Computed values

Crystal  Symmetry  System  Functional  Result  experiment
BiAsO4  Cmmm  -  MACE-MPA-0 (machine-learned potential)  cell volume per atom 13.3 A^3/atom  BiAsO4 (P21/c): volume = 13.35 Å³/atom (diffraction)
monoclinic Ti2P2As3Br3  Cm  fixed Ti2P2As3I3 cell  LDA  DOS within ~0.2 eV of EF 0.449 states/eV per atom  -